Computed values

We ran GW (G0W0 from r2SCAN) on RbAgBr2 (R-3m, No. 166) and found that its calculated band gap is 4.2 eV.
When Fe2CoPt3 (P2/m, No. 10) is calculated with PET-OMat-S (machine-learned potential) (remark: without LO-TO splitting), the highest phonon wavenumber at q = 0 (without LO–TO splitting) is 235 1/cm.
We ran MACE-MPA-0 (machine-learned potential) on WTiSi2C4 (P3m1, No. 156) (remark: doubtful: the cell is unstable against strain in DFT) and found that its arithmetic mean of the Voigt and Reuss shear moduli is 71.09 GPa, its Hill Young's modulus EH is 187.6 GPa, its C11 is 298.8 GPa, its C12 is 112.8 GPa, its C13 is 106.4 GPa and its C33 is 309.0 GPa.
When Rb2ScGaBr6 (R-3) is calculated with DFT-r2SCAN, the mean atomic volume is 35 A^3/atom.
When MgBe5S2Te4 (P3m1, No. 156) (+3% axial strain along [0001] at fixed cross-section) is calculated with DFT-HSE06, the calculated band gap is 1.4 eV.
When CsInC2S6 (R-3, No. 148) is calculated with DFT-PBEsol (remark: without LO-TO splitting), the highest phonon wavenumber at q = 0 (without LO–TO splitting) is 904 1/cm.
When SrCuIn2Sn (I4mm, No. 107) (in the SrAgIn2Sn lattice) is calculated with DFT-PBEsol, the c-axis resistivity scaling figure of merit (ρ0λ) is 72.26 10⁻¹⁶ Ω m².
We ran DFT-HSE06 on Zr4InSiC2 (P-6m2, No. 187) (remark: doubtful: it includes the strain energy of another functional's geometry) and found that its E_f is -0.9 eV atom⁻¹.
We ran DFT-PBEsol on LuScO2S (P4mm, No. 99) and found that its birefringence (ne − no) is -0.036.
When Ca4AsP11 (P1) is calculated with DFT-PBEsol, the polycrystalline shear wave velocity is 2.943 km/s and the Debye characteristic temperature from elastic data is 350.7 K.
We ran optB86b-vdW on Ga2Al2As3Sb (C2, No. 5) (-1% biaxial strain parallel to (001)) and found that its mean atomic volume is 24 A^3/atom.
We ran DFT-PBEsol on HfTaW2Si2 (Fmm2, No. 42) (remark: without LO-TO splitting) and found that its highest phonon wavenumber at q = 0 (without LO–TO splitting) is 452 1/cm.
When Sc2ZnGeO6 (R3, No. 146) (applied [11-20]–[1-100] shear of +3.6%) is calculated with DFT-r2SCAN, the energy relative to the unstrained structure is 3.359 meV per atom and the shear stress is 2.771 GPa.
When W2IrNiCu2Al2 (P-4m2) (on the lattice of Ti2IrNiCu2Al2) is calculated with DFT-HSE06, the DOS within ~0.2 eV of EF is 0.522 states/eV per atom.
We ran DFT-PBEsol on SnPtO4 (I41md, No. 109) and found that its directionally averaged hole effective mass (harmonic mean) is 2.018 m_0.
When In2GaAl2As5 (I-4m2, No. 119) is calculated with optB86b-vdW, the average electron effective mass is 0.04 m_0.
We ran vdW-DF on Pt4AuCu (P4/mmm, No. 123) and found that its DOS within ~0.2 eV of EF is 1.217 states/eV per atom.
When Ga4AlP4As (Imm2) (+0.8% biaxial strain in the (010) plane) is calculated with DFT-r2SCAN, the calculated band gap is 1.7 eV.
In experiments on TaSe2 (P63/mmc), the volume is 21.67 Å³/atom (diffraction). When 3R-TaSe2 is calculated with r2SCAN+D3(BJ), the mean atomic volume is 22 A^3/atom.
We ran DFT-r2SCAN on CsAlSeS (Ama2, No. 40) (-0.5% [001] uniaxial strain) (remark: without LO-TO splitting) and found that its highest phonon wavenumber at q = 0 (without LO–TO splitting) is 501 1/cm.
When SnSi3 (R-3m, No. 166) is calculated with GFN1-xTB (tight binding), the mean atomic volume is 24 A^3/atom.
We ran HSE06+D3(BJ) on 1T-PtSe2 (P-3m1) (+1.5% uniaxial strain along [11-20], other dimensions held) (remark: doubtful: it relaxed to a cell whose proportions differ from the given one's by over 8%) and found that its lowest optical phonon frequency at Γ (imaginary shown as negative) is 183.2 1/cm.
We ran DFT-r2SCAN on Au2AgNiIn2 (C2) (+1% biaxial strain in the (010) plane) and found that its lowest optical phonon frequency at Γ (imaginary shown as negative) is 33.07 1/cm.
We ran DFT (LDA) on GeSi3 (Cmme, No. 67) (remark: doubtful: it includes the strain energy of another functional's geometry) and found that its E_f is 0.1 eV atom⁻¹.
We ran DFT-r2SCAN on CsNaPdH2 (R3m, No. 160) and found that its average electron effective mass is 0.79 m_0.
When GaAl6BN8 (F-43m, No. 216) (under 6 GPa pressure) is calculated with revTPSS, the calculated smallest valence-to-conduction band gap at the same k-point is 3.147 eV.
When Ti2Sn (P63/mmc, No. 194) (-3% biaxial strain parallel to (0001)) is calculated with r2SCAN-L, the calculated band gap is 0.0 eV.
We ran PET-OMat-S (machine-learned potential) on MgTiAuZn (F-43m, No. 216) and found that its arithmetic mean of the Voigt and Reuss shear moduli is 42.75 GPa, its Hill Young's modulus EH is 111.9 GPa, its C11 is 123.5 GPa, its C12 is 84.28 GPa, its C44 is 71.50 GPa and its Voigt-Reuss-Hill Poisson ratio ν_VRH is 0.308.
When KNa2PO3S (Cm, No. 8) (-1.5% biaxial strain parallel to (001)) is calculated with DD-RSH-CAM, the calculated band gap is 7.6 eV.
When Co6SiGe (Fm-3m) is calculated with DFT-PBEsol, the E_f is -0.2 eV atom⁻¹.
When Te2Se (R3m) (-1.2% biaxial strain in the (0001) plane) is calculated with rev-vdW-DF2, the mean atomic volume is 30 A^3/atom.
We ran HISS on SmLa2O4Br (P4/mmm) and found that its maximum spin magnetic moment on a single atom is 4.960 μ_B.